Simulation summary

CsKLi2S2 [P4mm] / DFT (PBEsol) / Debye temperature from elastic constants 246.9 K
Mg2VO3 [C2/m] / MS1 / largest atomic spin magnetic moment 2.509 Bohr magnetons
Ag<sub>4</sub>CaCd [F-43m, #216] / DFT (PBEsol) (remark: without LO-TO splitting) / top zone-centre optical mode 239 cm⁻¹
HP3-S<sub>2</sub>Si / DFT (PBEsol) / atomic volume 21.7 Å3/atom; vs experiment: volume = 21.34 Å³/atom (diffraction)
Al<sub>2</sub>SeY<sub>2</sub> [R-3m, #166] / PET-OMat-S (machine-learned potential) / formation energy -0.99 eV/atom
CGaMo<sub>2</sub> [R3m, #160] / optB86b-vdW / theoretical band gap 0.00 eV; vs experiment: CGaMo2 (MAX phase): band gap = 0 eV (a metal, no gap)
LaCoC2 [Amm2] / OFR2 / atomic volume 13.4 Å3/atom
Cd<sub>4</sub>Mg<sub>2</sub>Se<sub>7</sub>Zn [R3m, #160] / PET-MAD-S 1.6+D3(BJ) (machine-learned potential) / G<sub>H</sub> 17.20 GPa / E<sub>VRH</sub> 46.44 GPa / elastic stiffness constant C<sub>11</sub> 78.46 GPa / elastic stiffness constant C<sub>12</sub> 39.40 GPa / elastic stiffness constant C<sub>13</sub> 35.50 GPa / elastic stiffness constant C<sub>33</sub> 87.54 GPa
YCsO2 [P63/mmc] / M08-SO / theoretical band gap 4.90 eV
ClCs<sub>2</sub>I<sub>3</sub>Mg [Immm, #71] / PET-OMAD-S (machine-learned potential) / compression modulus 15 GPa
Cu<sub>3</sub>NaO<sub>2</sub> [P2, #3] / r2SCAN meta-GGA (remark: doubtful) / orientationally averaged effective hole mass (harmonic average) 1.017 m0
K<sub>6</sub>O<sub>2</sub>Se [P-31m, #162] / DFT-LDA / lowest optical-branch frequency at the BZ center (negative for an imaginary mode) 12.60 cm⁻¹
NTa [Pm-3m, #221] / PET-OMAD-S (machine-learned potential) / largest normal-mode wavenumber at the simulation cell's Brillouin-zone center 726.4 cm⁻¹
MgZn2Ge3As6 [C2] / optPBE-vdW / atomic volume 24.6 Å3/atom
GeSe [R-3m] / DFT-LDA / lowest optical-branch frequency at the BZ center (negative for an imaginary mode) 70.48 cm⁻¹
Ag<sub>2</sub>CdSiTe<sub>4</sub> [I-42m, #121] / DFT (PBEsol) / G<sub>H</sub> 15.05 GPa / E<sub>VRH</sub> 40.90 GPa / elastic stiffness constant C<sub>11</sub> 61.27 GPa / elastic stiffness constant C<sub>12</sub> 41.77 GPa / elastic stiffness constant C<sub>13</sub> 42.30 GPa